Simulation summary

We ran PBE on GaAlS3 (space group C2/m) (remark: doubtful) and found that its harmonic average of the effective mass of holes over crystal directions is 0.463 m0.
When the α-cristobalite-like carbon dioxide (1 0 0) surface (space group P41212, tetragonal) (d_slab = 6.0 Å) is calculated with PBEsol, the surface energy is 0.13 J m-2.
We ran EAM (force field) on the W3Mo2 (0 1 0) surface (space group Fmmm, orthorhombic) (d_slab = 9.0 Å) and found that its surface energy is 2.41 J m-2.
When the PbCdTe2 (11-20) surface (space group R-3m, rhombohedral) (d_slab = 4.5 Å) is calculated with PBEsol, the surface energy is 0.21 J m-2.
When the (010) surface of MnP-type PtGe (space group Pnma) (3.7 Å film) is calculated with PBE, the mean density of states in a window of roughly ±0.4 eV centred on E_F is 0.332 states/eV per atom.
We ran TPSS on sulfur on the phosphorus site (S_P) (9-fold site) in PdCuP (space group P-62m, hexagonal) (x_S = 11.1%) and found that its mean density of states in a window of roughly ±0.4 eV centred on E_F is 0.416 states/eV per atom.
We ran SevenNet-l3i5+D3(BJ) (machine-learned potential) on the (0 0 1) facet of rutile (titanium dioxide) (d_slab = 5.9 Å) and found that its surface energy is 1.29 J m-2. Measurements on TiO2 (rutile, P42/mnm) find a mean surface energy of 2.2 J/m² (anhydrous surface).
When cadmium on the gallium site (Cd_Ga) (next to 3 As and 1 Sb) in Ga2AsSb (space group P3m1, trigonal) (1 in every 18 substituted) is calculated with PBE, the lattice constant a is 4.227 Å, the cell parameter along the c axis is 7.001 Å, the average distance from the dopant site to its 4 nearest neighbors is 2.701 Å and the relative change in volume per atom is 0.757 %.
We ran PBEsol on B1 aluminum antimonide (remark: doubtful) and found that its mean density of states in a window of roughly ±0.4 eV centred on E_F is 0.494 states/eV per atom.
When indium on the silicon site (In_Si) (10-fold site) in PdCuSi2Ge2 (space group R3m, rhombohedral) (1 in every 8 substituted) is calculated with PBE, the lattice constant a is 4.241 Å, the cell parameter along the c axis is 20.02 Å, the average distance from the dopant site to its 10 nearest neighbors is 2.849 Å and the relative change in volume per atom is 2.258 %.
We ran PBEsol on the TiTaNbC3 (1 1 0) surface (space group I4mm, tetragonal) (d_slab = 4.4 Å) and found that its mean density of states in a window of roughly ±0.2 eV centred on E_F is 0.397 states/eV per atom.
When In2Al8P5SbAs4 (space group Cm, monoclinic) is calculated with r²SCAN, the mass density is 3.663 g cm⁻³, the mean nearest-neighbour (NN) spacing is 2.423 Å, the lattice constant a is 20.97 Å, the lattice parameter b is 4.031 Å, the cell parameter along the c axis is 11.38 Å and the cell angle beta (conventional cell) is 105.6 degrees.
When a neutral silicon vacancy (V_Si) (next to 4 N) in BaSi6N8O (space group Imm2, orthorhombic) (32-atom host supercell) is calculated with PBEsol (remark: doubtful: two programs disagree under PBEsol), the max. atomic spin moment m_s is 0.982 Bohr magnetons.
When the C49-titanium disilicide (1 0 0) surface (d_slab = 7.0 Å) is calculated with PBE (remark: doubtful: it includes the strain energy of another functional's geometry), the surface energy is 1.95 J m-2.
When the NbWSi4 (1 0 0) surface (space group C2/m, monoclinic) (d_slab = 4.0 Å) is calculated with PBEsol, the surface energy is 2.37 J m-2.
We ran LDA on the NaCl-type yttrium bismuthide (1 1 0) surface (d_slab = 6.6 Å) and found that its mean density of states in a window of roughly ±0.2 eV centred on E_F is 0.504 states/eV per atom.
When cobalt monogermanide (space group Pm-3m, cubic) is calculated with PBEsol, the max. atomic spin moment m_s is 0.699 Bohr magnetons.
We ran PBEsol on the (001) surface of Na2LiNi3O6 (space group P-1) (6.2 Å film) and found that its mean nearest-neighbour (NN) spacing is 1.966 Å, its extent of the slab's atomic coordinates along the surface normal is 4.552 Å and its smallest interatomic separation is 1.866 Å.
We ran PBEsol on the titanium aluminide (11-20) surface (space group P-6m2, hexagonal) (d_slab = 7.1 Å) and found that its computed E_gap is 0.00 eV. As measured, bulk TiAl (P4/mmm) has a band gap of 0 eV (metallic, no gap).
When the (110) surface of NbPt2Al3 (space group Pmc21) (11.2 Å film) is calculated with PBEsol (remark: doubtful: it includes the strain energy of another functional's geometry), the surface energy is 2.03 J m-2.
We ran LDA on MnFe (space group P4/mmm, tetragonal) (remark: doubtful) and found that its mean atomic volume is 9.9 Å^3/atom.
When the sodium chloride (1 1 0) surface (d_slab = 11.9 Å) is calculated with LAK, the computed E_gap is 5.15 eV. When bulk NaCl (Fm-3m) is measured, the band gap is 8.6 eV (298 K).
When germanium on the bismuth site (Ge_Bi) in cubic sodium bismuthide (1 in every 8 substituted) is calculated with r²SCAN (remark: doubtful: it includes the strain energy of another functional's geometry), the energy of substitution is 2.02 eV.
When the (11-20) surface of KYS2 (space group R-3m) (4.1 Å film) is calculated with SCAN, the ionization potential is 5.58 eV.
We ran LDA on the (110) surface of CuSnP2 (space group I-42d) (3.9 Å film) and found that its mean density of states in a window of roughly ±0.2 eV centred on E_F is 0.620 states/eV per atom.
We ran PBE on the WVO4 (1 0 0) surface (space group Cmmm, orthorhombic) (d_slab = 6.6 Å) and found that its mean density of states in a window of roughly ±0.2 eV centred on E_F is 0.296 states/eV per atom, its spin polarisation near the Fermi level is 48.36 % and its max. atomic spin moment m_s is 1.364 Bohr magnetons.
We ran revPBE on Bi substituting for Ge in Ge3Si3N8 (space group P-6) (1 in 6) (remark: doubtful: it includes the strain energy of another functional's geometry) and found that its energy of substitution is 5.00 eV.
When strontium on the cesium site (Sr_Cs) in CsKF2 (space group P4/mmm, tetragonal) (1 in every 8 substituted) is calculated with PET-OMat-S+D3(BJ) (machine-learned potential), the energy of substitution is -1.34 eV.
We ran PBE on zirconium on the yttrium site (Zr_Y) (4-fold site) in LaY2LuO6 (space group P3m1, trigonal) (1 in every 6 substituted) (remark: doubtful) and found that its net spin magnetization integrated over the cell is 0.999 Bohr magnetons.
We ran PBEsol on the TaVC2 (1 1 0) surface (space group P4/mmm, tetragonal) (d_slab = 4.3 Å) and found that its surface energy is 1.82 J m-2.
We ran PBEsol on the TaTiSi2 (11-20) surface (space group R-3m, rhombohedral) (d_slab = 3.6 Å) and found that its mean nearest-neighbour (NN) spacing is 2.431 Å, its extent of the slab's atomic coordinates along the surface normal is 2.376 Å and its smallest interatomic separation is 2.427 Å.
We ran rev-vdW-DF2 on a 2D sheet of BiSb5Se2Te7 (space group Cm, monoclinic) (1L nanosheet) and found that its ΔH_f is -0.10 eV per atom.